First-principles data

## ScGa3O6 (Cm), +3% biaxial strain in the (001) plane, other dimensions held
DFT (PBEsol) results
E_strain: 13.77 meV/atom
average in-plane normal stress (+ tensile, − compressive): 5.869 GPa

## Ba2PbGeF12 (C2/m, No. 12)
DFT (PBEsol) results
lattice parameter along the a axis: 6.522 Å
b: 7.461 Å
lattice parameter c: 9.969 Å
D_calc: 5.477 g/cm^3
average nearest-neighbor distance: 2.050 Å
lattice angle β of the conventional cell: 102.0 degrees

## TiSi (Cmmm, No. 65), (100) in-plane biaxial strain of +1%
DFT (PBE) results
calculated bandgap energy: 0.00 eV
experiment: unstrained TiSi (Pnma): band gap = 0 eV (metallic, no gap)

## Hg2SSe (P3m1, No. 156)
PET-OMat-S (machine-learned potential) results
isotropic shear modulus μ (Hill approximation): 15.45 GPa
modulus of elasticity (Hill average): 41.50 GPa
elastic stiffness coefficient c11: 65.52 GPa
elastic stiffness coefficient c12: 36.77 GPa
elastic stiffness coefficient c13: 29.07 GPa
elastic stiffness coefficient c33: 76.36 GPa

## α-WO3 (P4/nmm, No. 129), -4.5% (110) biaxial strain, out-of-plane dimension fixed
MACE-MPA-0 (machine-learned potential) results
remark: doubtful
E_strain: 108.9 meV/atom
average in-plane normal stress (+ tensile, − compressive): -31.90 GPa

## ZrSi2O6 (C2, No. 5)
HSE06 hybrid DFT results
calculated minimum direct band gap: 7.171 eV

## wurtzite MgTe (P6_3mc, No. 186), +2.4% (0001) biaxial strain, out-of-plane dimension fixed
DFT (PBE) results
E_strain: 8.756 meV/atom
average in-plane normal stress (+ tensile, − compressive): 1.733 GPa

## Bi4O4SeTe (C2/m, No. 12)
DFT (PBE) results
minimum distance from O to its nearest neighbors: 2.338 Å
longest O bond length in the first coordination shell: 2.382 Å

## Y2STe2 (P-6m2, No. 187)
r2SCAN meta-GGA results
formation enthalpy: -1.76 eV per atom

## SrAl2TiO6 (P-3m1, No. 164)
MACE-MPA-0 (machine-learned potential) results
formation enthalpy: -2.92 eV per atom

## Ag2ClBr (Imma), +2.4% biaxial strain in the (001) plane
GFN1-xTB (tight binding) results
E_strain: 3.631 meV/atom
average in-plane normal stress (+ tensile, − compressive): 1.028 GPa

## Li2BiNbO6 (Amm2, No. 38), +3% [010] uniaxial strain
LAK results
remark: doubtful
CBM effective mass: 0.65 m₀

## B2 CoAl
DFT (PBEsol) results
V/N: 11.2 Å^3/atom

## WMoS2Se2 (P-6m2, No. 187), (0001) in-plane biaxial strain of -0.5%
r2SCAN+D3(BJ) results
V/N: 19.0 Å^3/atom

## ZrVMoN3 (P3m1, No. 156), at 4.5 GPa
SevenNet-l3i5 (machine-learned potential) results
remark: doubtful: it relaxed to a cell whose proportions differ from the given one's by over 8%
V/N: 10.2 Å^3/atom

## Mg2NiOF4 (Cmc2_1, No. 36)
PBE+U results
V/N: 12.3 Å^3/atom

## NbO2 (I41/amd), -0.5% biaxial strain in the (001) plane
SevenNet-l3i5 (machine-learned potential) results
V/N: 12.4 Å^3/atom
experiment: unstrained NbO2 (I41/a): volume = 11.72 Å³/atom (diffraction)

## GeSb2Se4, sheet
DFT-LDA results
remark: doubtful
electron affinity: 5.68 eV

## Sr2MgB2O6 (C2/m), -0.75% biaxial strain in the (010) plane
DFT (PBE) results
longest O bond length in the first coordination shell: 1.398 Å
relative change in the (010) interplanar spacing: 0.334 %

## HfZrC2O8 (I-4m2), at 6 GPa
HSE06@PBE results
calculated bandgap energy: 6.60 eV

## δ-Ni2Si, (001) in-plane biaxial strain of +1.5%
PET-MAD-S 1.6 (machine-learned potential) results
V/N: 10.8 Å^3/atom
experiment: unstrained Ni2Si (Pnma): volume = 10.87 Å³/atom (diffraction)

## SnSi2CGe2 (I-4m2, No. 119), (001) in-plane biaxial strain of -0.8%
DFT (PBEsol) results
average in-plane normal stress (+ tensile, − compressive): -0.708 GPa

## FeCoO2 (P3m1, No. 156)
DFT (PBEsol) results
DOS near E_F (about ±0.4 eV): 1.033 states/eV per atom
spin polarization near the Fermi level: -68.36 %
highest spin magnetic moment among all atomic sites: 3.629 μ_B

## ScInSi2O7 (C2, No. 5), (001) in-plane biaxial strain of +1%
DFT (PBEsol) results
longest Sc bond length in the first coordination shell: 2.184 Å
relative change in the (001) interplanar spacing: -1.080 %

## Ga5P2As3 (Imm2, No. 44)
rSCAN results
calculated minimum direct band gap: 1.441 eV
experiment: GaAs0.6P0.4 (alloy, F-43m): band gap = 1.91 eV (300 K)

## CaLa2Cu2O6 (I4/mmm, No. 139)
PBE+D3 results
DOS near E_F (about ±0.4 eV): 0.157 states/eV per atom

## GeSiO4 (P6_3, No. 173), at 12 GPa
rigid-ion Morse (force field) results
V/N: 14.7 Å^3/atom

## ZnGeN2 (R3m, No. 160), (0001) in-plane biaxial strain of +0.8%
PBEsol0 results
calculated minimum direct band gap: 1.071 eV
experiment: unstrained ZnGeN2 (Pna21): band gap = 3.42 eV (powder)

## Li4BaN2 (I41/amd), -0.5% biaxial strain in the (110) plane
DFT (PBEsol) results
CBM effective mass: 0.29 m₀

## PbSe (Fm-3m, No. 225), cell parameters taken from PbS
DFT (PBEsol) results
isotropic shear modulus μ (Hill approximation): 36.01 GPa
modulus of elasticity (Hill average): 94.24 GPa
elastic stiffness coefficient c11: 212.2 GPa
elastic stiffness coefficient c12: 16.83 GPa
elastic stiffness coefficient c44: 15.65 GPa
Poisson's ratio (Hill): 0.308
experiment: unstrained PbSe (Fm-3m): Young's modulus = 65.2 GPa (300 K, ultrasonic pulse-echo), C11 = 123.7 GPa (300 K), C12 = 19.3 GPa (300 K), C44 = 15.91 GPa (298 K), Poisson's ratio = 0.29 (300 K, ultrasonic pulse-echo); unstrained PbSe (rock salt, Fm-3m): shear modulus = 25.3 GPa (ultrasonic sound velocity)

## Ge3N4 (P31c), +0.5% biaxial strain in the (0001) plane
DFT-LDA results
calculated minimum direct band gap: 2.400 eV

## LaLuO3 (P3m1, No. 156)
PET-OMat-S (machine-learned potential) results
V/N: 14.7 Å^3/atom